- LiAgSn2 (P-3m1): PBE density of states within about 0.2 eV of the Fermi level 0.387 states/eV per atom, mean Fermi velocity 9.337 10⁵ m/s
- GaAlIn₃N₅ (Cm): MACE-MPA-0 (machine-learned potential) (remark: without LO-TO splitting) highest zone-center phonon frequency 671 cm⁻¹
- ordered Ge₀.₅Si₀.₅O₂ (P6̄m2): PBE (remark: doubtful) hole mass (harmonic mean over directions) 1.873 m_e
- Ni₃PtGeSi₃ (Pm): PET-OMat-S (machine-learned potential) lowest optical phonon at the zone centre (negative if imaginary) 105.9 cm⁻¹
- Al2O3 (P3121): PBEsol (remark: doubtful) hole mass (harmonic mean over directions) 4.772 m_e
- h-BN (P63/mmc), +2% biaxial strain in the (0001) plane, other dimensions held: PBEsol calculated smallest direct gap 3.309 eV [measured: BN (hexagonal (h-BN), P63/mmc): smallest direct gap = 6.4 eV (film, 300 K, photocurrent spectroscopy)]
- Al₂PtRh (P4/mmm): SevenNet-l3i5 (machine-learned potential) lowest optical phonon at the zone centre (negative if imaginary) 64.75 cm⁻¹
- TiNi martensite: AM05 density of states within about 0.2 eV of the Fermi level 0.704 states/eV per atom, mean Fermi velocity 2.003 10⁵ m/s